| Formula | Symmetry | Case | Method | Remark | Result | measured |
|---|---|---|---|---|---|---|
| ordered Cd0.75Hg0.25S | P-43m, #215 | - | HSE06@PBE | - | calculated min. direct gap 1.597 eV | - |
| H12CuSnN2O6 | P-1, #2 | - | hybrid DFT (HSE06) | - | calculated bandgap energy 4.01 eV | - |
| L10 FePt | P4/mmm, #123 | - | AM05 | - | N(E) within ~0.2 eV of EF 0.645 states/eV per atom; mean carrier speed at the Fermi energy 5.183 10⁵ m/s; spin polarization near the Fermi level -38.49 %; maximum local spin moment 2.837 Bohr magnetons | ordered moment 2.8 μB (for Fe, by neutron diffraction, on a bulk sample) |
| CsFeMo2O8 | P-3m1, #164 | - | PBE+U | - | atomic volume 20.0 A^3/atom | - |
| monoclinic BaBiO3 | C2/m, #12 | - | DFT (PBEsol) | - | formation enthalpy -1.91 eV atom⁻¹ | - |
| Pt8Bi2Te | P4/mmm, #123 | - | DFT (PBEsol) | - | atomic volume 18.1 A^3/atom | - |
| RhCu3 | Cmmm, #65 | (001) plane strained biaxially by +0.75% | DFT (PBE) | without LO-TO splitting | highest Γ-point phonon frequency 247 cm-1 | - |
| Pt3PdGe2Si2 | Pm | - | PET-MAD-S 1.6 (machine-learned potential) | - | lowest optical phonon frequency at Γ (imaginary shown as negative) 37.69 cm-1 | - |
| ordered MgS0.8Se0.2 | R3m, #160 | - | DFT (PBE) | - | hole effective mass (harmonic mean over directions) 0.719 m_e | - |
| VCuI2F | C2/m, #12 | - | DFT (LDA) | - | net magnetic moment μ 0.00 μB/atom | - |
| TaCr5N6 | C2/m, #12 | - | DFT (PBE) | - | N(E) within ~0.4 eV of EF 0.671 states/eV per atom | - |
| CeC3O6H3 | R3m, #160 | under biaxial strain of +2% in the (0001) plane, other dimensions fixed | DFT (r2SCAN) | - | net magnetic moment μ 0.08 μB/atom | - |
| Fe3Pt2Pd3 | P-4m2, #115 | - | DFT (r2SCAN) | - | net magnetic moment μ 1.42 μB/atom | - |
| ZrGeO4 | Cmmm, #65 | - | PET-MAD-S 1.6 (machine-learned potential) | - | atomic volume 11.1 A^3/atom | ZrGeO4 (I41/a): volume 10.41 Å³/atom (diffraction) |
| wurtzite CdTe | P63mc | - | DFT (PBE) | without LO-TO splitting | highest Γ-point phonon frequency 135 cm-1 | CdTe (F-43m): highest zone-centre phonon 141 cm⁻¹ (Raman scattering) |
| ordered ScTa0.5Nb0.5N2 | P3m1, #156 | under 10 GPa | DFT (PBE) | - | volume change -3.490 % | - |
| HgZn2STe2 | P3m1, #156 | - | DFT (r2SCAN) | - | lowest optical phonon frequency at Γ (imaginary shown as negative) 22.53 cm-1 | - |
| CaHfAu10 | P6/mmm, #191 | - | WC | - | N(E) within ~0.4 eV of EF 0.471 states/eV per atom | - |
| AgTaO3 | R-3c, #167 | uniaxially strained by +1.5% along [0001] | revTPSS | - | atomic volume 12.2 A^3/atom | unstrained AgTaO3 (R3c): volume 12.10 Å³/atom (diffraction) |
| NaLiNi2O4 | C2/m | +1% biaxial strain in the (001) plane | PET-OMat-S (machine-learned potential) | - | atomic volume 9.6 A^3/atom | - |
| Li2TaSbO6 | R3, #146 | - | HSE06@PBE | - | calculated min. direct gap 5.508 eV | - |
| Co4B3 | C2/c, #15 | under 7.5 GPa | DFT (PBEsol) | - | a-axis lattice constant 6.204 angstrom; b-axis length 4.807 angstrom; lattice parameter c 7.487 angstrom; ρ_calc 8.120 g/cm³; nearest-neighbor distance averaged over all atoms 1.929 angstrom; shortest Co nearest-neighbour distance 1.960 angstrom | - |
| ZrPtSe2Te2 | - | isolated sheet, strained +1.5% along both in-plane axes | DFT (r2SCAN) | - | nearest-neighbor distance averaged over all atoms 2.628 angstrom; thickness excluding van der Waals radii 3.361 angstrom; shortest Se nearest-neighbour distance 2.558 angstrom; longest center-to-vertex distance in the Se coordination polyhedron 2.676 angstrom | - |
| MoMn | P4/mmm | - | DFT (PBE) | - | net magnetic moment μ 0.00 μB/atom | - |